Calculated properties

1. trigonal TlGaPAs (space group P3m1), +2% axial strain in the [0001] direction: MACE-MPA-0 (machine-learned potential) cell volume per atom 25.9 Å^3/atom
2. rhombohedral ordered Cd0.4Hg0.4Zn0.2Te (space group R3m): r²SCAN cell volume per atom 34.0 Å^3/atom
3. rhombohedral ordered In0.4Al0.6N (space group R-3m): CHGNet 0.3.0 (machine-learned potential) cell volume per atom 10.3 Å^3/atom
4. hexagonal ordered Ta0.4Nb0.6C (space group P-6m2): PBEsol cell volume per atom 11.3 Å^3/atom
5. orthorhombic ordered Nb0.5Ta0.5Si (space group Pmm2): PBE cell volume per atom 16.1 Å^3/atom
6. Rb6BiAs (space group P4/mmm): LDA cell volume per atom 37.1 Å^3/atom
7. hexagonal ordered MoGe0.5Sn0.5 (space group P-6m2), pressure: 4 GPa: PET-MAD-S 1.6 (machine-learned potential) cell volume per atom 16.9 Å^3/atom
8. monoclinic Bi4Ti3O12 (bismuth titanate) (space group C2/m), pressure: 12 GPa: PET-MAD-S 1.6 (machine-learned potential) cell volume per atom 11.7 Å^3/atom; vs measured: Bi4Ti3O12 (Fmmm) at ambient pressure: volume = 12.97 Å³/atom (diffraction)
9. CdI2-type palladium ditelluride, +1% axial strain in the [1-100] direction: r²SCAN cell volume per atom 25.2 Å^3/atom; vs measured: unstrained PdTe2 (P-3m1): volume = 23.90 Å³/atom (113 K, diffraction)
10. orthorhombic NbW4 (space group Fmmm), -2% axial strain in the [010] direction: PET-OMat-S (machine-learned potential) cell volume per atom 16.4 Å^3/atom
11. monoclinic Sc2Ga2Al3N7 (space group Cm), -2.4% (001) biaxial strain: PBEsol cell volume per atom 9.2 Å^3/atom
12. monoclinic ordered Zr2AlSb0.5P0.5 (space group Pm), +3% (001) biaxial strain: PBE cell volume per atom 20.5 Å^3/atom
13. orthorhombic HfPtSi (space group Pnma), +0.5% (001) biaxial strain: PBEsol cell volume per atom 15.9 Å^3/atom; vs measured: unstrained HfPtSi (Pnma): volume = 15.91 Å³/atom (diffraction)
14. monoclinic Ru2CoNiSi8 (space group Cm), +2% axial strain in the [010] direction: PBEsol cell volume per atom 13.7 Å^3/atom
15. hexagonal Cu2Si (space group P6_3/mmc), pressure: 6 GPa: CHGNet 0.3.0 (machine-learned potential) cell volume per atom 11.8 Å^3/atom
16. hexagonal Ta3SnTe6 (space group P6_3/mcm): MACE-MPA-0 (machine-learned potential) cell volume per atom 29.6 Å^3/atom
17. rhombohedral ordered RbCl0.5I0.5 (space group R-3m): PBEsol cell volume per atom 42.0 Å^3/atom
18. hexagonal Ta3V7Si6 (space group P-62m): PET-MAD-S 1.6 (machine-learned potential) cell volume per atom 13.8 Å^3/atom
19. orthorhombic ordered Ge0.125Si0.875 (space group Pmm2), pressure: 3 GPa: LDA cell volume per atom 19.2 Å^3/atom
20. monoclinic Se (selenium) (space group C2/m), pressure: 1 GPa: PBE cell volume per atom 22.8 Å^3/atom; vs measured: Se (P21/c) at ambient pressure: volume = 30.13 Å³/atom (diffraction)
21. orthorhombic AgAlTe2 (silver aluminum telluride) (space group Amm2), pressure: 0.5 GPa: LDA cell volume per atom 25.7 Å^3/atom; vs measured: AgAlTe2 (I-42d) at ambient pressure: volume = 29.31 Å³/atom (diffraction)
22. tetragonal YbZrWO6 (space group P4mm): PBEsol cell volume per atom 13.5 Å^3/atom
23. monoclinic C5Si7 (space group Cm): PBEsol cell volume per atom 12.0 Å^3/atom
24. monoclinic ordered Ge0.9375Si0.0625 (space group Pm), -1.5% axial strain in the [010] direction: PBEsol cell volume per atom 22.6 Å^3/atom
25. tetragonal ordered Cd0.2Hg0.8S (space group I-4m2), +1.5% axial strain in the [110] direction: LDA cell volume per atom 24.8 Å^3/atom
26. rhombohedral Nb2WMo2 (space group R-3m): r²SCAN cell volume per atom 16.6 Å^3/atom
27. trigonal ordered Cd0.5Hg0.5Te (space group P3m1), +2.4% axial strain in the [1-100] direction: PBE cell volume per atom 36.9 Å^3/atom
28. hexagonal Co4InGe (space group P-6m2): PBE cell volume per atom 12.9 Å^3/atom
29. cubic Mn (manganese) (space group Fm-3m), initial space group Fmmm, No. 69: MACE-MPA-0 (machine-learned potential) cell volume per atom 11.3 Å^3/atom; vs measured: Mn (I-43m): volume = 12.20 Å³/atom (diffraction)
30. rhombohedral YLuO3 (space group R-3c): MACE-MPA-0 (machine-learned potential) cell volume per atom 14.1 Å^3/atom
31. rhombohedral ScInGa2O6 (space group R3), -1.5% (0001) biaxial strain: r²SCAN cell volume per atom 10.7 Å^3/atom
32. triclinic ordered Cd0.6Hg0.2Zn0.2Se (space group P1), Cm-ordered, unlike-pair fraction 33%: r²SCAN cell volume per atom 27.6 Å^3/atom